cubic Y3SiC (Pm-3m, cubic) | PET-OMat-S (machine-learned potential) | volume: 22.0 Å³ per atom
tetragonal AuGaSe2 (P4_2/m, tetragonal) | HSE06 hybrid DFT | volume: 33.9 Å³ per atom
rhombohedral CdCrF6 (R-3, rhombohedral), in the CdMoF6 lattice | DFT (PBEsol) | largest spin moment on one atom: 1.698 μB
rhombohedral Ir2CuAl4 (R-3m, rhombohedral) | SevenNet-0 (machine-learned potential) | shear modulus (Hill average): 25.87 GPa | Young's modulus (Hill average): 73.96 GPa | elastic constant C11: 228.7 GPa | elastic constant C12: 164.4 GPa | elastic constant C13: 146.7 GPa | elastic constant C33: 203.0 GPa
rutile GeO2 | optPBE-vdW | volume: 9.8 Å³ per atom [measured: volume = 9.26 Å³/atom (diffraction)]
Mg6OsS6O2 (I4/mmm) | HSE03 (remark: doubtful: differences from other cells or methods may come from unequal k-meshes, smearings or other settings) | largest spin moment on one atom: 1.162 μB
Y3PS2 (C2/m), C2/m order | DFT-LDA | calculated band gap: 0.00 eV
rhombohedral KInCl3 (R3, rhombohedral) | r2SCAN0 | calculated band gap: 4.26 eV
La7YO12 (Pm), at 3 GPa | r2SCAN meta-GGA | onset of strong absorption (10 per μm): 4.555 eV | reflectance at 589 nm: 14.59 % | refractive index at 589 nm: 2.236 | extinction coefficient at 589 nm: 0.000 | refractive index at 193 nm: 2.564 | extinction coefficient at 193 nm: 1.118
cubic Ta5Ti3 (Im-3m, cubic) | optB86b-vdW | density of states within about 0.2 eV of the Fermi level: 1.776 states/eV per atom
tetragonal ScCu2Co (P4/mmm, tetragonal) | PBEsol+DMFT | largest lasting moment of a d shell in the paramagnet: 0.053 μB | largest instantaneous moment of a d shell: 1.367 μB | mass enhancement of the quasiparticles: 1.064
triclinic CaZrSiGeO7 (P1, triclinic), -2.4% (001) biaxial strain | HSE06 hybrid DFT | calculated band gap: 6.52 eV
cubic Mo (Im-3m, cubic), +2.4% axial strain in the [001] direction | r2SCAN+rVV10 | volume: 15.8 Å³ per atom [measured: unstrained Mo (Im-3m): volume = 15.58 Å³/atom (diffraction)]
rhombohedral VPt2Al4 (R-3m, rhombohedral) | MACE-MPA-0 (machine-learned potential) (remark: not the ground state) | elastic constant C44: 74.80 GPa | highest zone-centre vibration of the computed cell: 323.9 cm⁻¹ | Poisson's ratio (Hill average): 0.279 | longitudinal speed of sound in a polycrystal: 5.578 km/s | transverse speed of sound in a polycrystal: 3.089 km/s | elastic Debye temperature: 412.0 K
hexagonal ZrNbGe2 (P-6m2, hexagonal), at 5 GPa | HSE12 | density of states within about 0.2 eV of the Fermi level: 0.345 states/eV per atom | mean Fermi velocity: 7.597 10⁵ m/s
GaB3N2As2 (Pmm2) | rev-vdW-DF2 (remark: doubtful: the gap is so narrow that the bands may be crossed or inverted) | calculated smallest direct gap: 0.183 eV
CsRb2AsO4 (I-42m) | r2SCANh | calculated band gap: 4.72 eV
MgCdY6Zn4 (P4/mmm) | DFT (PBEsol) | bulk modulus: 60 GPa
trigonal Sr2AgHgBi2 (P3m1, trigonal), +0.75% (0001) biaxial strain | r2SCAN meta-GGA | density of states within about 0.4 eV of the Fermi level: 0.230 states/eV per atom | energy relative to the unstrained cell: 0.994 meV/atom | mean in-plane stress, positive in tension: 0.645 GPa
tetragonal CrPd (P4/mmm, tetragonal) | DFT (PBEsol) | density: 9.809 g/cm³ | mean distance to the nearest neighbour: 2.657 Å | lattice constant a: 2.657 Å | lattice constant c: 3.799 Å | mean distance from the Pd site to its 12 nearest neighbours: 2.667 Å
rhombohedral MgCdHg2S4 (R3m, rhombohedral) | r2SCAN meta-GGA | volume: 25.1 Å³ per atom
trigonal InGa3Sb2As2 (P3m1, trigonal), +3.6% axial strain in the [1-100] direction | DFT (PBEsol) | volume: 27.5 Å³ per atom
CsCl-type RhGa | DFT-LDA | density of states within about 0.2 eV of the Fermi level: 0.405 states/eV per atom | mean Fermi velocity: 4.859 10⁵ m/s | shear modulus (Hill average): 66.46 GPa | Young's modulus (Hill average): 181.8 GPa | elastic constant C11: 292.0 GPa | elastic constant C12: 198.0 GPa
monoclinic La4AgSe7 (C2/m, monoclinic) | BEEF-vdW (remark: doubtful: it includes the strain energy of another functional's geometry) | formation energy: -1.64 eV per atom
tetragonal Au8Li (I4/mmm, tetragonal) | DFT-LDA | volume: 16.2 Å³ per atom
tetragonal CsO2, +1.2% (001) biaxial strain | r2SCAN meta-GGA | lattice constant a: 4.421 Å | lattice constant c: 7.239 Å | density: 3.870 g/cm³ | mean distance to the nearest neighbour: 1.877 Å | shortest distance from O to its first shell of neighbours: 1.342 Å | longest distance from O to its first shell of neighbours: 1.342 Å [measured: unstrained CsO2 (C11, CaC2 type, I4/mmm): a = 6.25 Å (face-centred tetragonal cell); unstrained CsO2 (I4/mmm): density = 3.77 g/cm³ (292 K, pycnometry in toluene)]
orthorhombic In2GeS (Fdd2, orthorhombic) | DFT (PBEsol) | volume: 27.4 Å³ per atom
hexagonal ScCo5 (P6/mmm, hexagonal) | MACE-MPA-0 (machine-learned potential) (remark: without LO-TO splitting) | highest zone-center phonon frequency: 302 cm⁻¹
orthorhombic TiCo6Al5 (Cmmm, orthorhombic) | SevenNet-l3i5 (machine-learned potential) | shear modulus (Hill average): 73.24 GPa | Young's modulus (Hill average): 191.4 GPa | Poisson's ratio (Hill average): 0.307 | longitudinal speed of sound in a polycrystal: 6.488 km/s | transverse speed of sound in a polycrystal: 3.423 km/s | elastic Debye temperature: 499.4 K
rhombohedral Co2Pt5Ge3Si5 (R3m, rhombohedral) | r2SCAN meta-GGA | density: 10.01 g/cm³ | mean distance to the nearest neighbour: 2.387 Å | lattice constant a: 3.646 Å | lattice constant c: 62.76 Å | mean distance from the Ge site to its 8 nearest neighbours: 2.753 Å
monoclinic La2WO6 (C2/m, monoclinic) | r2SCAN meta-GGA (remark: doubtful) | hole mass (harmonic mean over directions): 2.522 m_e
monoclinic MgAl2Se2Te2 (C2, monoclinic) | DFT-LDA | calculated smallest direct gap: 1.846 eV